tetragonal hafnium titanate (HfTiO4) (#141), on the lattice of HfSiO4
functional: PBEsol
remark: without LO-TO splitting
highest Γ-point phonon frequency: 1059 1/cm

tetragonal TaW6 (#139)
functional: GFN1-xTB (tight binding)
remark: without LO-TO splitting
highest Γ-point phonon frequency: 215 1/cm

trigonal GaAl2P3 (#156)
functional: PBEsol
remark: without LO-TO splitting
highest Γ-point phonon frequency: 441 1/cm

orthorhombic Na2MgSe2 (#72), +2.4% uniaxial strain along [001], other dimensions held
functional: PBEsol
remark: without LO-TO splitting
highest Γ-point phonon frequency: 344 1/cm

rhombohedral Cs4GaNbBr12 (#166)
functional: SevenNet-l3i5 (machine-learned potential)
remark: without LO-TO splitting
highest Γ-point phonon frequency: 229 1/cm

EuGe2-type CaSi2 (P-3m1), -1.5% biaxial strain in the (11-20) plane
functional: MACE-MPA-0 (machine-learned potential)
remark: without LO-TO splitting
highest Γ-point phonon frequency: 405 1/cm
observed: unstrained CaSi2 (layered Zintl phase, R-3m): highest zone-centre phonon = 415 cm⁻¹ (powder, Raman spectroscopy)

chloromagnesite (magnesium dichloride), at 2 GPa
functional: MACE-MPA-0+D3(BJ) (machine-learned potential)
remark: without LO-TO splitting
highest Γ-point phonon frequency: 332 1/cm

tetragonal Pb2TiFeO6 (#123)
functional: PET-OMat-S (machine-learned potential)
remark: without LO-TO splitting
highest Γ-point phonon frequency: 540 1/cm

orthorhombic titanium orthosilicate (TiSiO4) (#65)
functional: SevenNet-0 (machine-learned potential)
remark: without LO-TO splitting
highest Γ-point phonon frequency: 843 1/cm

tetragonal Ga2AsBi (#115), -2.25% biaxial strain in the (110) plane, other dimensions held
functional: AM05
remark: without LO-TO splitting
highest Γ-point phonon frequency: 241 1/cm

hexagonal Al2Nb (#191)
functional: PBEsol
remark: without LO-TO splitting
highest Γ-point phonon frequency: 390 1/cm

monoclinic Y2ScBN4 (#10)
functional: PET-MAD-S 1.6 (machine-learned potential)
remark: without LO-TO splitting
highest Γ-point phonon frequency: 692 1/cm